orthorhombic Cd2 Mg1 O6 Zn3 in C222 by DFT (PBE) -> longest distance from Mg to its first shell of neighbours 1.995 Å
tetragonal perovskite SRO in I4/mcm by LAK -> magnetic moment 0.40 μB/atom [experiment: SrRuO3 (orthorhombic): saturation moment per atom = 0.28 μB (low temperature)]
tetragonal ordered Rh$_{3}$Ge$_{0.5}$Si$_{0.5}$ in P4/mmm by DFT-LDA (remark: doubtful: it includes the strain energy of another functional's geometry) -> formation energy -0.27 eV/atom
Zr2SSeTe2 in P3m1, +2% uniaxial strain along [1-100], other dimensions held by PBE+D3(BJ) -> mean distance to the nearest neighbour 2.727 Å, shortest distance from S to its first shell of neighbours 2.559 Å, longest distance from S to its first shell of neighbours 2.566 Å
Bi1 S3 Sb1, 2D form by HSEsol -> ionization potential 6.40 eV
tetragonal Co1 La3 O9 Ti2 in P4/mmm, at 16 GPa by DFT-LDA -> lattice constant a 3.779 Å, lattice constant c 11.13 Å, density 7.470 g/cm³, mean distance to the nearest neighbour 2.004 Å, mean distance from the Co site to its 6 nearest neighbours 1.863 Å
CdI2-type tin diselenide by PBE+D3(BJ) -> shear modulus (Hill average) 19.69 GPa, Young's modulus (Hill average) 49.64 GPa, elastic constant C11 102.6 GPa, elastic constant C12 28.37 GPa, elastic constant C13 18.15 GPa
CuNi3 in Pm-3m, at 8 GPa by DFT (PBE) -> calculated band gap 0.00 eV
MnPd2 in Pnma, +0.5% uniaxial strain along [001] by DFT (PBEsol) -> lattice constant a 5.401 Å, lattice constant b 3.915 Å, lattice constant c 8.080 Å, density 10.41 g/cm³, mean distance to the nearest neighbour 2.657 Å, shortest distance from Pd to its first shell of neighbours 2.647 Å
monoclinic ordered GeS$_{0.25}$Te$_{0.75}$ in Pm by HSE06@PBE (remark: doubtful: the step to a band edge, which was taken from another method's bands, may not hold here) -> calculated band gap 0.39 eV
monoclinic Lu1 O7 Sc1 Si2 in C2 by r2SCAN meta-GGA -> electron effective mass 2.17 m_e
Fe2SbPSe6, sheet by DFT (PBEsol) -> density of states within about 0.2 eV of the Fermi level 0.859 states/eV per atom, spin polarisation near the Fermi level -74.47 %, largest spin moment on one atom 0.750 μB
orthorhombic ordered Ta$_{1.5}$Nb$_{1.5}$Si$_{2}$ in Amm2, biaxially strained by +1.6% in the (001) plane, cell otherwise fixed by DFT (PBE) -> density of states within about 0.2 eV of the Fermi level 0.642 states/eV per atom, energy relative to the unstrained cell 10.93 meV/atom, mean in-plane stress, positive in tension 6.866 GPa
orthorhombic Co1 Fe1 Ni1 Pt1 in Pmmm by DFT (PBEsol) -> longest distance from Fe to its first shell of neighbours 2.585 Å
tetragonal Hg1 Mg2 Se1 Te2 in I-4m2, using the HgCd$_{2}$SeTe$_{2}$ cell parameters by WC -> elastic constant C33 49.65 GPa, elastic constant C44 16.15 GPa, Poisson's ratio (Hill average) 0.368, longitudinal speed of sound in a polycrystal 3.358 km/s, transverse speed of sound in a polycrystal 1.533 km/s, elastic Debye temperature 162.6 K
orthorhombic Cd1 Pb1 Se1 Te1 in Amm2, at 8 GPa by SevenNet-l3i5 (machine-learned potential) -> volume 26.4 Å³/atom
trigonal Cd1 S5 Se1 Zn5 in P3m1 by PBE+D3 -> formation energy -0.87 eV/atom
GeSb2SeTe3, sheet by r²SCAN+rVV10 (remark: doubtful) -> ionization potential 6.04 eV
GaAl4PAs4 in R3m, +1% biaxial strain in the (0001) plane by r2SCAN meta-GGA -> energy relative to the unstrained cell 2.464 meV/atom, mean in-plane stress, positive in tension 1.730 GPa
GaN (gallium nitride) by DFT (PBE) (remark: without LO-TO splitting) -> highest zone-center phonon 653 cm-1 [experiment: highest zone-centre phonon = 692 cm⁻¹ (300 K, inelastic x-ray scattering)]
orthorhombic Nb3 O8 Ti1 in Cmmm, -3% [010] uniaxial strain by MACE-MPA-0 (machine-learned potential) -> energy relative to the unstrained cell 11.28 meV/atom, uniaxial stress, positive in tension -9.997 GPa
Zn2Hg2S3Se in Pmm2, -1.6% uniaxial strain along [100] by SevenNet-l3i5+D3(BJ) (machine-learned potential) -> energy relative to the unstrained cell 0.896 meV/atom, uniaxial stress, positive in tension -0.784 GPa
L12 AgAu$_{3}$ in Pm-3m by DFT (PBEsol) -> volume 16.9 Å³/atom
monoclinic O12 Tl1 V7 in C2/m by r2SCAN meta-GGA -> magnetic moment 0.60 μB/atom
tetragonal ordered AlP$_{0.8}$As$_{0.2}$ in I-4 by DFT (PBEsol) (remark: doubtful) -> electron effective mass 0.32 m_e
orthorhombic Si$_{2}$N$_{2}$O (disilicon dinitride oxide) in Cmc2$_{1}$, (001)-plane biaxial strain: -1.2% by PET-OMat-S (machine-learned potential) -> energy relative to the unstrained cell 3.748 meV/atom, mean in-plane stress, positive in tension -3.709 GPa
rhombohedral Ga$_{2}$Se$_{3}$ (gallium(III) selenide) in R-3c, at 1 GPa by DFT (PBEsol) -> lattice constant a 6.458 Å, lattice constant c 17.44 Å, density 5.954 g/cm³, mean distance to the nearest neighbour 2.515 Å, shortest distance from Ga to its first shell of neighbours 2.515 Å, longest distance from Ga to its first shell of neighbours 2.658 Å
tetragonal B2 Si1 V5 in I4/mcm, +2.4% [100] uniaxial strain by DFT (PBEsol) -> volume 11.2 Å³/atom [experiment: unstrained B2 Si1 V5 (I4/mcm): volume = 11.38 Å³/atom (diffraction)]
tetragonal ordered Sc$_{0.8}$In$_{0.2}$N in I4/mmm, +1% [110] uniaxial strain by DFT (PBEsol) -> volume 11.6 Å³/atom
A-gadolinia, -4.5% [1-100] uniaxial strain by DFT (PBEsol) (remark: without LO-TO splitting) -> highest zone-center phonon 490 cm-1 [experiment: unstrained Gd2O3 (Ia-3): highest zone-centre phonon = 569 cm⁻¹ (powder, Raman)]
CoNi3Si8 in Cmmm, +1.5% uniaxial strain along [001] by DFT (PBE) -> volume 13.3 Å³/atom
CsCl-type SiRu in Pm-3m by revTPSS -> calculated band gap 0.00 eV [experiment: SiRu (P213): band gap = 0.26 eV (electrical transport)]